First-principles data

| compound | symmetry | system | expt. | theory | remark | result |
|---|---|---|---|---|---|---|
| SiC | No. 61 | - | SiC (R3m): volume 10.33 Å³/atom (diffraction) | DFT-r2SCAN | - | volume 10.4 Å³/atom |
| TlGd$_9$O$_{14}$ | No. 160 | - | - | DFT-r2SCAN | - | net moment 0.00 μB/atom |
| KTaNbMoSi$_6$N$_{12}$ | No. 174 | - | - | DFT-r2SCAN | - | density 4.62 g/cm³; energy above competing phases 12 meV/atom; cohesive energy 6.02 eV/atom; states at Fermi level 0.13 per eV per atom |
| orthorhombic-I HfO2 | Pbca | - | bulk modulus 220 GPa (at room temperature, by x-ray diffraction under pressure) | DFT-r2SCAN | - | bulk modulus 240 GPa |
| HfNbB4 | R-3m | - | - | DFT-r2SCAN | - | density 8.80 g/cm³; cohesive energy 7.13 eV/atom; states at Fermi level 0.094 per eV per atom |
| orthorhombic MgSiN$_2$ | No. 33 | - | - | a search for surface states (r²SCAN) | may differ on a face or cut of like energy | computed part of the gap that surface states fill 2.05 eV; computed reach of filled surface states into the gap 0.76 eV; computed reach of empty surface states into the gap 1.28 eV |
| Ta48Ge15Sb | P1 | - | - | DFT-r2SCAN | - | volume 17.4 Å³/atom |
| MoReP$_2$ | No. 26 | - | - | revTPSS | - | density 10.35 g/cm³; states at Fermi level 0.78 per eV per atom |
| triclinic MoO$_3$·H$_2$O | - | - | - | DFT-r2SCAN | - | volume 11.3 Å³/atom |
| Y$_3$Co$_7$Au$_2$ | No. 51 | - | - | DFT-r2SCAN | the magnetic order is undecided | largest atomic moment 1.86 μB; magnetisation 0.65 T; size of the spin polarisation at Fermi level 45 %; lead of parallel spins over the best other order 1 meV per magnetic atom |
| (2 1 0) Ag$_2$CdGeS$_4$ surface | No. 33 | - | - | r²SCAN+rVV10 | - | surface energy 0.41 J/m2 |
| Rb$_2$Cu$_2$ZrTe$_4$ | No. 21 | - | - | DD-r²SCANH with spin-orbit coupling | - | excess of the least direct gap over the band gap by DD-r2SCANH 0.24 eV |
| Cu4ZnAl | Amm2 | (100) surface | - | RPBE | on the Cu2Zn side of (100), next to Cu and Zn | energy of H2's fragments side by side in RPBE 0.59 eV |
| pseudowollastonite-type SrGeO$_3$ | - | - | - | G0W0 from r²SCAN (with r²SCAN's spin-orbit coupling added) | - | computed least direct gap by G0W0 with spin-orbit coupling 6.49 eV; computed excess of the least direct gap over the band gap by G0W0 with spin-orbit coupling 0.06 eV |
| Lu$_2$Te$_3$ | No. 70 | - | - | r²SCAN+D4 | - | energy of formation -1.56 eV/atom |
| Sr4Te3Cl2 | P-3m1 | (0001) surface | - | HSE06, as a correction to r²SCAN+rVV10 | - | ionisation energy by HSE06 at the most stable face 5.58 eV; electron affinity by HSE06 2.77 eV |
| (0 0 1) BaAc$_2$GeSe$_2$ surface | No. 51 | - | - | r²SCAN+rVV10 | - | work function 2.23 eV |
| VP$_2$O$_7$ | No. 4 | - | - | r²SCAN+U | the magnetic order is undecided | net moment 0.10 μB/atom |
| MgHf$_6$N$_3$S$_6$ | No. 162 | - | - | OFR2 | - | net moment 0.00 μB/atom |
| Fe2MnAl | I4/mmm | - | - | DFT-r2SCAN | - | energy of formation -0.10 eV/atom |
| 2H-CuScO$_2$ | No. 194 | - | - | r²SCAN+U | - | net moment 0.00 μB/atom |
| La$_2$Be$_{30}$Si$_3$ | No. 174 | - | - | DFT-PBEsol | - | shear modulus 109 GPa; Young's modulus 245 GPa |
| LuHf$_2$ON$_3$ | No. 63 | - | - | TASK | - | computed excess of the least direct gap over the band gap in TASK 0.33 eV |
| Li$_3$Hg$_2$Zn$_7$In$_3$S$_{15}$ | No. 8 | - | - | DFT-HSE06 | - | computed least direct gap 2.60 eV; computed band gap with spin-orbit coupling 2.59 eV |